DFT (r2SCAN) predicts that rock-salt strontium oxide (Fm-3m) has a ΔEf of -2.98 eV atom⁻¹. When it is measured, the formation enthalpy is -592 kJ/mol, or -3.068 eV/atom (298 K, Kubaschewski thermochemical tables).
r2SCAN+rVV10 gives LiScSi2O6 clinopyroxene (C2/c) a mean atomic volume of 10.9 Å³/atom. As measured, it has a volume of 11.02 Å³/atom (diffraction).
DFT (r2SCAN) gives Hf3Se4 (P6_3/m) a calculated band gap Eg of 0.00 eV.
DFT (r2SCAN) predicts that a dilute Cr solute in Hf2N (P42/mnm) has a solution energy of Cr of 1.90 eV, an enthalpy of solution of Cr at saturation of 1.90 eV and a volume change per Cr solute atom of -5.4 Å^3.
DFT (r2SCAN) predicts that Ag3MgF6 (P21/c) (remark: the magnetic order is undecided) has a largest local moment of 0.53 Bohr magnetons, a magnetisation μ0M of 0.09 T and an energy change from FM to the most stable non-FM ordering of 0.0 meV per magnetic atom.
hybrid DFT (HSE06) gives Li2FeGaO4 (P2/m) a calculated smallest direct band-gap energy Eg,dir of 3.08 eV.
DFT (r2SCAN) predicts that K2NiF4-type distrontium ruthenate (non-spin-polarized) has a ΔEf of -2.33 eV atom⁻¹.
band alignment in G0W0 (on r2SCAN's bands) gives the (110) face of AlSb3O6 (Cmc2_1) (remark: the crystal distorts in a learned potential) an ionization energy (G0W0) of 7.12 eV and a depth of the G0W0 quasiparticle conduction band edge below the vacuum level of 2.43 eV.